Simulation summary

formula & space group & case & theory & remark & result & observed \\
\hline
Al$_7$Fe$_2$Mn$_2$ & C2/m & - & PBEsol & - & magnetic moment per atom 0.07 μB/atom & - \\
Nb2TiTa5 & Imm2 & - & r2SCAN+rVV10 & - & electronic DOS in a window of about ±0.2 eV centered on the Fermi energy 1.319 states/eV per atom & - \\
AgGaClBr3 & P1 & - & PET-OMAD-S (machine-learned potential) & - & softest optical mode frequency at q = 0 (negative if unstable) 27.51 cm^-1 & - \\
NbPt2Al3 & P4/mmm & - & PBEsol & - & K$_0$ 183 GPa & - \\
Au$_6$TaMg & P4/mmm & - & rev-vdW-DF2 & - & electronic DOS in a window of about ±0.2 eV centered on the Fermi energy 0.634 states/eV per atom & - \\
CaMn2P2 & I4/mmm & spins ferromagnetic & PBEsol & - & electronic DOS in a window of about ±0.4 eV centered on the Fermi energy 0.758 states/eV per atom; spin polarisation near the Fermi level -31.05 %; largest atomic spin magnetic moment 1.063 μ_B & CaMn2P2 (P-3m1): ordered moment = 4.2 μB (for Mn, give or take 0.5, at a low temperature, by neutron diffraction, on a single crystal) \\
Pd$_2$Sr$_2$GeSi & P4mm & - & HSE06 & - & computed bandgap energy 0.00 eV & - \\
C4H6N4O4 & R-3 & at 6 GPa & rVV10 & without LO-TO splitting & highest phonon wavenumber at q = 0 (without LO–TO splitting) 3411 cm^-1 & - \\
ZrRuMnAl & F-43m & - & PBEsol & - & calculated density 7.715 g/cm³; mean nearest-neighbour distance 2.676 Å; cell parameter a 6.180 Å; avg. NN distance at the Mn site (8 neighbors) 2.676 Å & - \\
ScBN$_2$ & C2/m & under uniaxial strain of +2% in the [100] direction & PBEsol & - & electronic DOS in a window of about ±0.2 eV centered on the Fermi energy 0.151 states/eV per atom; strain energy 3.990 meV atom⁻¹; stress along the uniaxial loading direction (positive for tension) 6.966 GPa & - \\
Ni2AuCuIn2 & P3m1 & - & MACE-MPA-0 (machine-learned potential) & - & single-crystal elastic constant C11 176.2 GPa; single-crystal elastic constant C12 101.3 GPa; single-crystal elastic constant C13 81.77 GPa; single-crystal elastic constant C33 150.4 GPa; single-crystal elastic constant C44 15.27 GPa & - \\
GaCd$_2$NaO$_4$ & I$\bar{4}$2m & - & PBEsol & - & single-crystal elastic constant C13 82.69 GPa; single-crystal elastic constant C33 75.44 GPa; single-crystal elastic constant C44 42.71 GPa; polycrystalline Poisson's ratio ν (Hill average) 0.382; polycrystalline P-wave velocity 4.501 km/s; S-wave velocity of the polycrystalline material 1.965 km/s & - \\
PtNi3S6 & R32 & - & SOGGA & doubtful: it includes the strain energy of another functional's geometry & formation energy from the elements -0.36 eV/atom & - \\
ThLi$_2$N$_2$ & P$\bar{3}$m1 & - & HSE06 & - & atomic volume 12.8 Å³ per atom & ThLi2N2 (P-3): volume = 13.11 Å³/atom (diffraction) \\
IrMnO$_4$ & P2/m & +2% (100) biaxial strain, out-of-plane dimension fixed & HSE06 & doubtful & largest atomic spin magnetic moment 3.303 μ_B & - \\
In$_3$PAsSb & Pm & under uniaxial strain of -3.6% in the [100] direction & HSE06 & - & computed lowest direct band-gap energy E$_{dir}$ 0.273 eV; median optical transition energy 3.867 eV & - \\
RaAs$_2$O$_6$ & P$\bar{3}$1m & under uniaxial strain of +0.8% in the [1$\bar{1}$00] direction & HSE06 & - & cell parameter a 4.931 Å; lattice constant c 6.022 Å; calculated density 6.215 g/cm³; mean nearest-neighbour distance 1.939 Å; minimum first-shell distance around Ra 2.749 Å; longest Ra–neighbour distance in the first coordination sphere 2.753 Å & - \\
CsRbZnFeH6 & P3m1 & - & r2SCAN & - & K$_0$ 29 GPa & - \\
EuI$_2$ & Pnma & - & MGGAC & - & electron effective mass 0.75 m_e & - \\
ZrTe5 & Cmcm & - & SCAN+rVV10 & - & atomic volume 33.6 Å³ per atom & - \\
Zn$_3$Pb$_2$S$_5$ & R3m & at 3 GPa & PBEsol & - & electron effective mass 0.77 m_e & - \\
Ni$_2$HfY & P4/mmm & - & SOGGA & - & electronic DOS in a window of about ±0.2 eV centered on the Fermi energy 0.841 states/eV per atom; average Fermi velocity 3.822 10⁵ m/s; arithmetic mean of the Voigt and Reuss shear moduli 41.32 GPa; polycrystalline Young's modulus (Hill) 111.2 GPa; single-crystal elastic constant C11 180.5 GPa; single-crystal elastic constant C12 88.15 GPa & - \\
Mo$_4$Ti$_5$ & P$\bar{3}$m1 & under biaxial strain of +2.4% in the (10$\bar{1}$0) plane & r2SCAN & - & lattice constant c 8.136 Å; calculated density 7.056 g/cm³; mean nearest-neighbour distance 2.568 Å; minimum first-shell distance around Ti 2.565 Å; longest Ti–neighbour distance in the first coordination sphere 3.282 Å; strain perpendicular to the (10$\bar{1}$0) plane -3.337 % & - \\
L10 FePt & P4/mmm & - & RPA@PBEsol & doubtful: it includes the strain energy of another functional's geometry & formation energy from the elements -0.35 eV/atom & formation enthalpy = -45.9 kJ/mol (give or take 0.02) \\
Cu3In2Sn & Amm2 & - & SevenNet-0 (machine-learned potential) & - & atomic volume 18.6 Å³ per atom & - \\
TaNaO$_3$ & Cmmm & - & N12-SX & - & electron effective mass 0.51 m_e & - \\
Sc2AsSb & Fd-3m & - & HSE12s & - & computed bandgap energy 0.00 eV & - \\
Rh7Sn & Fm-3m & - & PET-OMat-S (machine-learned potential) & - & arithmetic mean of the Voigt and Reuss shear moduli 113.2 GPa; polycrystalline Young's modulus (Hill) 290.1 GPa; single-crystal elastic constant C11 325.0 GPa; single-crystal elastic constant C12 169.7 GPa; single-crystal elastic constant C44 145.7 GPa; polycrystalline Poisson's ratio ν (Hill average) 0.282 & - \\
Ti3Rh6MnFe2 & C2/m & - & PET-OMat-S (machine-learned potential) & not the ground state & K$_0$ 162 GPa & - \\
tetradymite-type Bi2Te2Se & R-3m & -0.75% uniaxial strain along [1-100] & rVV10 & - & strain energy 0.301 meV atom⁻¹; stress along the uniaxial loading direction (positive for tension) -0.375 GPa & - \\
LiMnBi & P4/nmm & on the lattice of LiMnSb & r2SCAN & - & magnetic moment per atom 1.62 μB/atom & - \\
V$_2$SnBaO$_8$ & P$\bar{3}$m1 & - & HSE06 & - & computed bandgap energy 4.84 eV & - \\